First-principles data

According to PET-OMAD-S (machine-learned potential), Ta3Nb2Mo in Cmmm has a Voigt–Reuss–Hill shear modulus of 33.44 GPa, a Young's modulus (Voigt–Reuss–Hill average) of 94.30 GPa, an ω_max(Γ) of the simulation cell of 203.9 1/cm, an energy relative to the composition-weighted average of Nb5Mo and Ta5Mo in their Cmmm forms of -14.50 meV per atom, a polycrystalline Poisson's ratio ν (Hill average) of 0.410 and a longitudinal wave speed cL in a polycrystal of 4.058 km s⁻¹.

At the r2SCAN+SOC level, the (100) surface of Nb5In2 in C2/m (5.0 Å thick layer) shows a workfunction of 3.69 eV.

According to DFT-PBEsol, the (100) surface of TiAl3N4 in I4/mmm (6.2 Å thick layer) has a density of states within about 0.2 eV of the Fermi energy of 0.387 states/eV per atom.

At the DFT-PBEsol level, ordered HfSiTe0.75S0.25 in I4mm shows an energy relative to the composition-weighted average of HfSiS and HfSiTe in their P4/nmm forms of 35.84 meV per atom.

According to DFT-r2SCAN, Ta4CdRh11 in Amm2 (close dopant pair) has a density of states within about 0.4 eV of the Fermi energy of 0.528 states/eV per atom.

According to r2SCAN+SOC, the (001) surface of Ti3MoC3 in Cmcm (6.4 Å thick layer) has a density of states within about 0.2 eV of the Fermi energy of 0.358 states/eV per atom.

At the DFT-PBEsol level, the Ru_Co defect in CoPt6In in Pmmm (substituted fraction x = 1/4) shows a lattice parameter along the a axis of 3.914 Å, a length of lattice vector b of 3.917 Å, a unit-cell edge length c of 7.878 Å, an average distance from the impurity site to the 12 nearest atoms of 2.733 Å and a volume change per atom of 0.479 %.

According to DFT-r2SCAN, a neutral S vacancy in HgS in P42/mnm (32-atom cell, Hg-rich) has a formation enthalpy of 0.88 eV.

At the r2SCAN-L level, the Ru_Pt× defect (next to 8 Al and 2 Cu) in RuPt2CuAl8 in P422 (supercell of 24 atoms) shows a density of states within about 0.4 eV of the Fermi energy of 0.424 states/eV per atom.

According to PET-OMat-S (machine-learned potential), BaCaTe2 in P4/mmm has an atomic volume of 39.3 Å^3/atom.

According to BEEF-vdW, NbS (niobium monosulfide) in P3m1 has a density of states within about 0.4 eV of the Fermi energy of 0.618 states/eV per atom.

At the MACE-MPA-0 (machine-learned potential) level, the Va_Pt× defect (next to 6 Fe and 6 Pt) in Fe4Pt5 in I4/mmm (27-site supercell, μ_Pt at the Pt-rich limit) shows a formation enthalpy of 1.71 eV.

At the DFT-HSE06 level, YBiO2F2 in P-4m2 shows a calculated maximum bandgap in the neighbourhood of the Fermi energy of 3.229 eV and a calculated energy gap between occupied and unoccupied states of 3.229 eV.

At the DFT (LDA) level, a slab model of the (001) surface of Sc5Si2Te2 (~11 Å thick, indexed on the ordered crystal's axes, outermost Sc replaced by La) shows a workfunction of 2.43 eV.

At the MEAM (force field) level, NiCu6 in C2/m shows an atomic volume of 11.7 Å^3/atom.

According to DFT-r2SCAN, SrCuNiF6 in C2 (remark: doubtful) has an electron effective mass m* of 9.23 m_0.

According to DFT-PBEsol, Hf4Pt16AlNi11 in Cm has a density of states within about 0.4 eV of the Fermi energy of 1.054 states/eV per atom, a spin polarization near the Fermi level of -17.07 % and a maximum local spin moment of 0.396 μ_B.

At the r2SCAN+D3(BJ) level, the Va_Pt× defect in Pt3Cu5 in R-3m (supercell of 32 atoms) shows a density of states within about 0.4 eV of the Fermi energy of 0.491 states/eV per atom.

At the DFT-HSE06 level, the (010) surface of Sc3NO3 in P2_1/m (6.3 Å thick layer) shows a calculated smallest valence-to-conduction band gap at the same k-point of 3.981 eV.

At the GW (G0W0@r2SCAN) level, MgAgCl3 in R-3 shows a calculated maximum bandgap in the neighbourhood of the Fermi energy of 5.269 eV and a calculated energy gap between occupied and unoccupied states of 5.269 eV.

At the vdW-DF-cx level, Zn3As2O8 in P-1 shows a hole effective mass mh* harmonically averaged over directions of 1.794 m_0.

At the DFT-HSE06 level, the (11-20) surface of InAl2BAs4 in R3m (5.9 Å thick layer) shows a calculated smallest valence-to-conduction band gap at the same k-point of 0.582 eV.

According to DFT-HSE06, the (0001) surface of Rh2Pd in P-3m1 (6.6 Å thick layer) has a density of states within about 0.2 eV of the Fermi energy of 1.291 states/eV per atom.

According to DFT-r2SCAN, VPtB in Cmcm has a lattice parameter along the a axis of 3.117 Å, a length of lattice vector b of 14.71 Å, a unit-cell edge length c of 2.930 Å, a density of 12.70 g cm⁻³, an average nearest-neighbor distance of 2.079 Å and a min. internuclear distance of 1.722 Å.

At the DFT-PBEsol level, the (010) surface of Zr2Ta3Si4 in P2_1/c (10.2 Å thick layer) shows a specific surface energy of 2.77 J/m^2.

According to SCAN+rVV10, the Va_S× defect (next to 2 Ti and 1 V) in V2TiMoS8 in Pmm2 (supercell size: 24 atoms, reference: pure elements) (remark: doubtful: it includes the strain energy of another functional's geometry) has a formation enthalpy of 1.62 eV.

According to DFT-r2SCAN, a slab model of the (010) surface of Ge3O4 (around 12 angstroms thick, outermost oxygen swapped out for sulfur) has a calculated E_gap of 1.09 eV.

At the DFT-PBEsol level, the (110) surface of Sc5MnCu4 in P4/mmm (6.7 Å thick layer) shows a specific surface energy of 1.48 J/m^2.

According to HSE12s, the (10-10) surface of RuB (ruthenium monoboride) in P6_3/mmc (7.4 Å thick layer) has a workfunction of 5.03 eV.

According to DFT-HSE06, the Va_C× defect (site 1 of 5) in TiMo2Si2C5 in P3m1 (supercell size: 40 atoms, reference: pure elements) (remark: doubtful: it includes the strain energy of another functional's geometry) has a formation enthalpy of 0.80 eV.

At the DFT-r2SCAN level, the (001) surface of SnO2 in Fd-3m (6.7 Å film) shows an ionisation energy of 6.52 eV. As measured, SnO2 (rutile, P42/mnm) has an ionisation energy of 8.5 eV.

According to HSEsol, Hf2CSn in R-3m has a density of states within about 0.4 eV of the Fermi energy of 0.372 states/eV per atom.